At the PBEsol level, tetragonal SnGeSeTe [P4mm] (P = 4.5 GPa) shows a cell length a of 4.091 Å, a unit-cell parameter c of 5.949 Å, a mass per unit volume of 6.637 g cm⁻³, an average nearest-neighbor distance of 2.742 Å, a shortest bond length from Ge to its first coordination sphere of 2.583 Å and a maximum distance from Ge to its first-shell neighbors of 2.583 Å. At the SG4 level, tetragonal lithium cadmium gallium sulfide LiCd2GaS4 [I-42m] (lattice fixed to that of LiZn2GaS4) shows an average high-frequency dielectric constant of 5.628, a static refractive index n(0) averaged over directions of 2.372 and an extraordinary minus ordinary refractive index of 0.036. At the PBEsol level, tetragonal YGe2NbO8 [I-4] shows a static dielectric constant ε_0 of 24.5. According to PBEsol, hexagonal Ti-Ru-Ag-Al compound Ti2RuAgAl2 [P-6m2] has a calculated E_gap of 0.00 eV. According to PBEsol, orthorhombic Al3Ga2PAs4 [Imm2] (P = 0.5 GPa) has a lowest optical phonon frequency at Γ (imaginary shown as negative) of 65.14 1/cm. At the r²SCAN level, rhombohedral ZnSnF6 (zinc hexafluorostannate) [R-3] (remark: doubtful: two programs disagree under PBEsol) shows a cell length a of 5.139 Å and a unit-cell parameter c of 13.94 Å. As measured, it has a = 5.216, c = 13.801 Å (diffraction). At the PBEsol level, BaPd2Zn [R-3m] shows a resistivity ρ at 300 K of 12.4 uOhm cm. According to r²SCAN+SOC, Mo2NiB2 [Immm] has a calculated E_gap of 0.00 eV. When Mo2NiB2 (Immm) is measured, the band gap is 0 eV (metallic, no gap). According to r²SCAN, tetragonal potassium cadmium chloride K3Cd2Cl7 [I4/mmm] (remark: without LO-TO splitting) has a highest phonon wavenumber at q = 0 (without LO–TO splitting) of 257 1/cm. At the AM05 level, hexagonal lanthanum aluminum germanide La3Al4Ge2 [P-62m] shows a ΔH_f of -0.60 eV atom⁻¹. According to PBEsol, tetragonal Fr2WOCl5 [I4mm] (P = 2 GPa) (remark: without LO-TO splitting) has a highest phonon wavenumber at q = 0 (without LO–TO splitting) of 943 1/cm. At the r²SCAN+SOC level, orthorhombic Ba-Pd-Ga compound Ba2Pd3Ga [Pmm2] shows a V/N of 26.4 A^3/atom.